Q: What does SevenNet-l3i5 (machine-learned potential) give for PdCoY4 (001) (No. 15) (7.6 Å film)?
A: The surface energy γ is 0.7 J m⁻².

Task: estimate the SOGGA result for the neutral carbon interstitial (C_i) in Cu6Pt (No. 139) (35-atom cell, Pt-rich) (remark: doubtful: it includes the strain energy of another functional's geometry).
Answer: E_f 1.7 eV

Task: estimate the DFT-r2SCAN result for eta-Ni3Ti (0001) (No. 194) (18.5 Å film).
Answer: work function 5.1 eV

Task: estimate the PET-OMat-S (machine-learned potential) result for the (110) surface of PdAu2Sn2Sb2 (C2/m) (7.9 Å film).
Answer: surface energy γ 0.5 J m⁻²

Q: What does MACE-MPA-0 (machine-learned potential) give for Ga3PtSr3Ge2 (No. 189)?
A: The average volume per atom is 24 Å^3/atom.

Q: What does TM give for TiPo (11-20) (No. 194) (5.6 Å film)?
A: The density of states within about 0.4 eV of the Fermi energy is 1.119 states/eV per atom.

Q: What does DFT (LDA) give for Al2Ta3C (No. 213) (remark: doubtful: it includes the strain energy of another functional's geometry)?
A: The formation enthalpy is -0.5 eV atom⁻¹.

Task: estimate the DFT-HSE06 result for potassium plumbate (No. 36).
Answer: length of lattice vector a 10.68 angstrom, lattice constant b 7.023 angstrom and cell parameter along the c axis 5.984 angstrom
Experiment gives K2PbO3 (Cmc21) a = 10.64, b = 7.09, c = 5.98 Å (on the paper's own axes).

Q: What does r2SCAN+D3(BJ) give for neutral antisite selenium on the sulfur sublattice (Se_S) (site 2 of 5) in W3TaS5Se3 (No. 1) (24-atom cell)?
A: The density of states within about 0.4 eV of the Fermi energy is 0.203 states/eV per atom.

Task: estimate the DFT-PBEsol result for YFrO2 (11-20) (No. 194) (3.5 Å film).
Answer: ionization potential (IP) 3.9 eV

Task: estimate the r2SCAN+rVV10 result for IrMnMoSi (No. 216) (remark: doubtful).
Answer: magnetization M 0.5 μB/atom

Task: estimate the DFT-HSE06 result for In5Ag (010) (No. 65) (19.6 Å film).
Answer: work function 4.1 eV

Task: estimate the EAM (force field) result for Ta4CoAl (P4/mcc).
Answer: average volume per atom 17 Å^3/atom

Task: estimate the DFT-HSE06 result for AlGaIn4Sb6 (No. 5).
Answer: density of states within about 0.4 eV of the Fermi energy 0.344 states/eV per atom

Task: estimate the DFT-r2SCAN result for a germanium dopant on a carbon site (Ge_C) (next to 2 Ta and 4 Ti) in Ti3TaC4 (No. 221) (1 in 16).
Answer: length of lattice vector a 4.423 angstrom, ⟨d_NN⟩ (dopant site, 6-fold coordination) 2.368 angstrom and relative change in mean atomic volume 3.949 %

Q: What does DFT (LDA) give for Co2La2Ge2N (010) (No. 12) (3.9 Å film)?
A: The work function is 3.8 eV.

Q: What does DFT-HSE06 give for neutral antisite copper on the scandium sublattice (Cu_Sc) in AlCu4Sc (No. 216) (24-atom cell)?
A: The density of states within about 0.4 eV of the Fermi energy is 0.303 states/eV per atom.

Q: What does DFT-r2SCAN give for CoRhScSi2 (No. 119)?
A: The average volume per atom is 14 Å^3/atom.

Q: What does DFT (LDA) give for SnCu8 (110) (No. 139) (11.0 Å film)?
A: The density of states within about 0.2 eV of the Fermi energy is 0.327 states/eV per atom.

Task: estimate the BEEF-vdW result for neutral antisite indium on the aluminum sublattice (In_Al) (site 2 of 3) in Al4InZn3Sr2 (No. 115) (30-atom cell).
Answer: density of states within about 0.4 eV of the Fermi energy 0.328 states/eV per atom

Task: estimate the DFT (LDA) result for Ga3Pd2Ca3Ge (No. 189) (remark: doubtful).
Answer: density of states within about 0.2 eV of the Fermi energy 0.370 states/eV per atom

Task: estimate the DFT-HSE06 result for a tin dopant on a phosphorus site (Sn_P) in SrPS3 (No. 14) (12.5% Sn).
Answer: computed largest gap near E_F 2.761 eV, computed ε(lowest unoccupied) − ε(highest occupied) 1.049 eV, net spin magnetic moment per cell 1 μ_B and largest local spin magnetic moment μ_spin 0.112 μ_B

Task: estimate the r2SCAN+rVV10 result for neutral antisite rhodium on the lanthanum sublattice (Rh_La) in Co2Rh3La2B4 (No. 69) (33-atom cell).
Answer: density of states within about 0.4 eV of the Fermi energy 0.324 states/eV per atom

Q: What does DFT-PBEsol give for half-Heusler PdZrGe (110) (No. 216) (10.8 Å film)?
A: The surface energy γ is 2.1 J m⁻².